BeZn₃Te₄ (space group I4̄2m, #121) by DFT-PBEsol -> cell volume per atom 26.4 A^3/atom
Zr₃Sn (space group P6₃/mmc, #194) by HSEsol -> cell volume per atom 21.6 A^3/atom [experiment: Zr3Sn (Pm-3n): volume 22.31 Å³/atom (diffraction)]
NaBeAs (space group P4/nmm, #129) by DFT-PBEsol -> Debye temperature from elastic constants 388.9 K
TiAgB (space group Cmcm, #63), ε_biax = -2.4% in the (100) plane by TM -> density of states within about 0.2 eV of the Fermi energy 0.354 states/eV per atom, average in-plane normal stress (+ tensile, − compressive) -7.348 GPa
InAuZrCl₆ (space group P3m1, #156) by TM -> enthalpy of formation -1.18 eV/atom
VWS₃Se (space group P3m1, #156) by r2SCAN+rVV10 -> total magnetic moment per atom 0.16 Bohr magnetons per atom
Y₂ZnC (space group P6₃/mmc, #194) by PET-OMat-S (machine-learned potential) -> G_H 18.60 GPa, Hill-averaged Young's modulus 50.11 GPa, elastic stiffness coefficient c11 112.9 GPa, elastic stiffness coefficient c12 42.41 GPa, elastic stiffness coefficient c13 41.31 GPa, elastic stiffness coefficient c33 53.16 GPa
ZnSeSC₂O₆F₆ (space group R3, #146) by r2SCAN+D3(BJ) -> m_e* 1.16 m_0
Pb4Sn2SeSTe4 (space group Cm) by vdW-DF-cx -> calculated band gap E_g 0.25 eV
Cd4SSeTe2 (space group R3m) by DFT-HSE06 -> unit-cell edge length a 4.445 Å, cell length c 43.65 Å, crystal density 5.441 g cm⁻³, mean distance to the closest neighbouring atom 2.679 Å, shortest Se nearest-neighbour distance 2.652 Å, maximum distance from Se to its first-shell neighbors 2.695 Å
ZrTaSi (space group I4/mmm), +1.5% shear strain between [001] and [100] by DFT-PBEsol -> density of states within about 0.2 eV of the Fermi energy 0.498 states/eV per atom, E(ε) − E(0) 1.078 meV atom⁻¹, tangential stress 1.302 GPa
BaSrRh₂Co₂As₄ (space group C222, #21) by DFT-r2SCAN -> density of states within about 0.4 eV of the Fermi energy 0.720 states/eV per atom, highest Γ-point phonon frequency of the simulation cell 273.3 cm^-1, excess enthalpy over a mechanical mixture of I4̄m2 SrRhCoAs₂ and I4̄m2 BaRhCoAs₂ 6.417 meV atom⁻¹
LaCoH6 (space group R-3m) by DFT-HSE06 -> calculated band gap E_g 3.15 eV
Ga₆N₂P₃As (space group P3m1, #156), ε_biax = +2% in the (0001) plane by DFT-r2SCAN (remark: without LO-TO splitting) -> highest Γ-point phonon frequency 616 cm^-1
Cu2GeS2Se (space group Imm2), -1% biaxial strain in the (001) plane by DFT-r2SCAN -> unit-cell edge length a 3.792 Å, b lattice parameter 11.15 Å, cell length c 5.442 Å, crystal density 4.948 g cm⁻³, mean distance to the closest neighbouring atom 2.274 Å, shortest Ge nearest-neighbour distance 2.219 Å
RbKLiRhH₆ (space group P3m1, #156) by DFT-PBEsol -> bulk elastic modulus 17 GPa